When orthorhombic Pd4V5Ta (Cmmm, no. 65) is calculated with PET-MAD-S 1.6 (machine-learned potential), the formation energy per atom is -0.18 eV/atom.

We ran DFT (PBEsol) on trigonal CGe3Si8 (P3m1, no. 156) and found that its formation energy per atom is 0.19 eV/atom.

We ran MS0 on C6N4 (P21/c) (at 1 GPa) and found that its calculated lowest direct band-gap energy E_dir is 2.295 eV.

When cubic Cu4AuHf (F-43m, no. 216) (P = 2 GPa) is calculated with DFT (PBEsol), the cell volume per atom is 13.3 A^3/atom.

We ran HSE06 hybrid DFT on tetragonal ordered Mg0.5Zn0.5Se (P-4m2, no. 115) (P = 2 GPa) and found that its calculated bandgap energy is 3.06 eV.

When orthorhombic Co4WTa (Cmmm, no. 65) is calculated with DFT (PBEsol), the density ρ is 13.48 g/cm³, the mean nearest-neighbor separation is 2.522 Å, the lattice parameter a is 4.331 Å, the lattice parameter b is 7.891 Å, the lattice constant c is 4.327 Å and the ⟨dNN⟩ (Co site, 8-fold coordination) is 2.537 Å.

When rhombohedral GaNiIrBa (R3m, no. 160) is calculated with MACE-MPA-0 (machine-learned potential), the formation energy per atom is -0.32 eV/atom.

When tetragonal SnHf2Mg (P4/mmm, no. 123) is calculated with DFT-LDA, the lowest q = 0 optical phonon frequency ν_opt (minus sign if imaginary) is 124.8 1/cm.

When tetragonal MnAg2SbS4 (I-42m, no. 121) is calculated with DFT (PBEsol), the formation energy per atom is -0.20 eV/atom.

We ran DFT (PBEsol) on orthorhombic Ni2V (Cmcm, no. 63) and found that its bulk elastic modulus is 232 GPa.

When trigonal InHgCsBr6 (P312, no. 149) is calculated with DFT (PBEsol) (remark: without LO-TO splitting), the highest optical phonon frequency at Γ is 181 1/cm.

When hexagonal Sc2AsTe (P63/mmc, no. 194) (ε_biax = -3% in the (0001) plane) is calculated with HSE06 hybrid DFT, the lowest q = 0 optical phonon frequency ν_opt (minus sign if imaginary) is 84.77 1/cm.

We ran vdW-DF2 on orthorhombic InCu4Pd (Cmmm, no. 65) and found that its density of states N(E) averaged over approximately EF ± 0.4 eV is 0.349 states/eV per atom.

We ran HISS on cubic Ir7Fe (Fm-3m, no. 225) (P = 10 GPa) (remark: not the ground state) and found that its lowest q = 0 optical phonon frequency ν_opt (minus sign if imaginary) is 110.1 1/cm.

When orthorhombic Ga2In2N3As (Pmm2, no. 25) is calculated with DFT (PBEsol), the lowest q = 0 optical phonon frequency ν_opt (minus sign if imaginary) is 57.76 1/cm.

When cubic NiPtV6 (Pm-3, no. 200) is calculated with HSE06 hybrid DFT, the formation energy per atom is -0.32 eV/atom.

When hexagonal AlPd2La (P63/mmc, no. 194) is calculated with r2SCAN meta-GGA, the cell volume per atom is 20.8 A^3/atom.

We ran DFT (PBEsol) on monoclinic ordered NaGaS1.5Se0.5 (C2, no. 5) and found that its shear sound speed (polycrystalline) is 1.818 km/s and its Debye temperature (elastic) is 213.2 K.

We ran MACE-MPA-0 (machine-learned potential) on tetragonal InAgAuNi (I-4m2, no. 119) and found that its lowest q = 0 optical phonon frequency ν_opt (minus sign if imaginary) is 81.17 1/cm.

We ran PBEsol+D3 on monoclinic ordered Mg0.25Hg0.25Zn0.25Cd0.25Te (Cm, no. 8) (ε_biax = -3% in the (010) plane) and found that its calculated lowest direct band-gap energy E_dir is 0.876 eV.

When LaMn2Ge2N (Cmmm) (+2% biaxial strain in the (001) plane) is calculated with DFT-LDA, the calculated bandgap energy is 0.00 eV.

When rhombohedral PdSr2Se (R-3m, no. 166) (same cell size and shape as Ba2PdSe) is calculated with B1WC, the calculated lowest direct band-gap energy E_dir is 1.282 eV.

When Mn2Ni3Ag (P4/mmm) is calculated with DFT (PBEsol), the density of states N(E) averaged over approximately EF ± 0.2 eV is 0.603 states/eV per atom, the spin polarization near EF is 7.41 %, the Hill-averaged shear modulus GH is 58.45 GPa, the E_Hill is 157.4 GPa, the elastic stiffness constant C11 is 203.4 GPa and the elastic stiffness constant C12 is 173.5 GPa.

When tetragonal RuPdSrGe2 (I-4m2, no. 119) (same cell size and shape as SrNiRuGe2) is calculated with r2SCAN meta-GGA, the 300 K lattice-scattering resistivity in the basal plane is 22.57 μΩ-cm, the phonon-induced electrical resistivity in the c direction at 300 K is 12.28 μΩ-cm, the electron-phonon coupling constant λ is 0.217 and the mean free path of electrons at 300 K is 12.72 nm.

In experiments on P2O5 (Fdd2), the refractive index is 1.589 (O-form, orthorhombic, at 589 nm, greatest principal value). When P2O5 (Fdd2) is calculated with r2SCAN meta-GGA, the lowest q = 0 optical phonon frequency ν_opt (minus sign if imaginary) is 85.27 1/cm, the average electronic part of the relative permittivity is 2.434 and the static refractive index n(0) averaged over directions is 1.560.

Experiment gives unstrained ZrS (P4/nmm) a volume of 19.88 Å³/atom (diffraction). When WC-type ZrS (P-6m2) (-2% biaxial strain in the (10-10) plane) is calculated with rMS-RPBEl, the cell volume per atom is 17.5 A^3/atom.

We ran r2SCAN+D3(BJ) on hexagonal SnNbS2Se2 (P-6m2, no. 187) and found that its formation energy per atom is -0.63 eV/atom.

We ran DFT (PBEsol) on rhombohedral ordered Mg0.75Zn0.25S (R-3m, no. 166) and found that its formation energy per atom is -1.25 eV/atom.

When tetragonal Ir4Ru2CrTi (P4/mmm, no. 123) is calculated with r2SCAN meta-GGA, the cell volume per atom is 13.8 A^3/atom.

We ran MS2 on rhombohedral PdCa2Se (R-3m, no. 166) and found that its calculated lowest direct band-gap energy E_dir is 0.343 eV.

When rhombohedral CuAuF6 (R-3, no. 148) is calculated with HISS, the cell volume per atom is 15.4 A^3/atom.

When tetragonal B2CSe (I-42d, no. 122) is calculated with r2SCAN meta-GGA, the directionally averaged hole effective mass (harmonic mean) is 0.332 m_e.